PET-OMat-S (machine-learned potential) gives scandium digermanide (Cmcm) a volume of 19 Å³ per atom.

r2SCAN meta-GGA gives MgCN2 (R-3m) (+1% uniaxial strain along [0001]) (remark: doubtful: two programs disagree under PBEsol) a lattice thermal conductivity across the c axis at 300 K of 25.05 W/(m K) and a mean lattice thermal conductivity at 300 K with a single isotope of each element of 28.22 W/(m K).

r2SCAN meta-GGA predicts that Ga4As2BiP (I-4) (+1.6% biaxial strain in the (110) plane) (remark: without LO-TO splitting) has a highest zone-center phonon of 322 cm⁻¹.

rev-vdW-DF2 predicts that SnSe (Fmm2) (at 3 GPa) has a density of states within about 0.2 eV of the Fermi level of 0.197 states/eV per atom and a mean Fermi velocity of 5.260 10⁵ m/s.

r2SCAN+rVV10 gives AgBaNaSe4V (I-4) a volume of 27 Å³ per atom.

In the lab, SO2 (Aea2) at ambient pressure shows a volume of 18.45 Å³/atom (143 K, diffraction). r2SCAN+D3(BJ) predicts that sulfur(IV) oxide (Aea2) (under 1 GPa) has a volume of 16 Å³ per atom.

HISS gives Al2BaGa2Sr (P4mm) a theoretical band gap of 0.0 eV.

MS0 predicts that ScHfTi2Sb2 (I4mm) has a density of states within about 0.4 eV of the Fermi level of 0.767 states/eV per atom.

PET-OMat-S (machine-learned potential) gives AlGaSc2 (Fm-3m) a shear modulus (Hill average) of 32.79 GPa, a Young's modulus (Hill average) of 86.02 GPa, an elastic constant C11 of 85.38 GPa, an elastic constant C12 of 71.52 GPa, an elastic constant C44 of 79.16 GPa and a Poisson's ratio (Hill average) of 0.312.

DFT (PBEsol) gives B7N4Sb3 (I-4m2) a formation energy of 0.2 eV per atom.

DFT (PBEsol) gives In2Ga4AlP7 (Imm2) an electron effective mass of 0.28 electron masses.

SevenNet-l3i5 (machine-learned potential) predicts that IrPt (R-3m) (remark: without LO-TO splitting) has a highest zone-center phonon of 187 cm⁻¹.

PET-OMat-S (machine-learned potential) gives Hg2S2Te3Zn3 (R3m) ((10-10) biaxial strain, ε = -1%) an energy relative to the unstrained cell of 1.446 meV/atom and a mean in-plane stress, positive in tension of -0.794 GPa.

r2SCAN-L predicts that CdMgTe3Zn (R3m) has an electron effective mass of 0.14 electron masses.

In the lab, BN (hexagonal, AA' stacking, P63/mmc) shows a highest zone-centre phonon of 1366 cm⁻¹ (Raman spectroscopy). rVV10 gives boron nitride (Fmm2) (remark: without LO-TO splitting) a highest zone-center phonon of 1323 cm⁻¹.

DFT (PBEsol) gives Al3AuCuNiZr3 (P-6) (remark: doubtful) a phonon-limited resistivity at 300 K of 95 μΩ cm.